DFT results

Within GGA-PBE, the (10-10) face of hexagonal gallium phosphide (13.4 Å film) is found to have a calculated direct gap Eg,dir of 1.506 eV. When GaP (P63mc) is measured, the band gap is 2.19 eV (nanostructure, film, 10 K, photoluminescence excitation).

Within GGA-PBEsol, the (100) face of TlCsP2S6 (space group #44) (14.2 Å film) is found to have a calculated direct gap Eg,dir of 1.675 eV.

Within HSE06@PBE, the (11-20) surface of ferroelectric LiNbO3 (space group R3c) (5.2 Å film) is found to have a calculated direct gap Eg,dir of 5.304 eV. In the lab, bulk LiNbO3 (R3c) shows a smallest direct gap of 4.0 eV (single crystal, 298 K, direct transition).

Within HSE06@PBE, a sheet of 2H-MoTe2 (space group P63/mmc) (2 layers) is found to have a calculated direct gap Eg,dir of 1.601 eV. Experimentally, MoTe2 (P63/mmc) has a smallest direct gap of 1.06 eV (roughly, as the A exciton's energy, at an unstated temperature, by spectroscopic ellipsometry, on exfoliated multilayer flakes).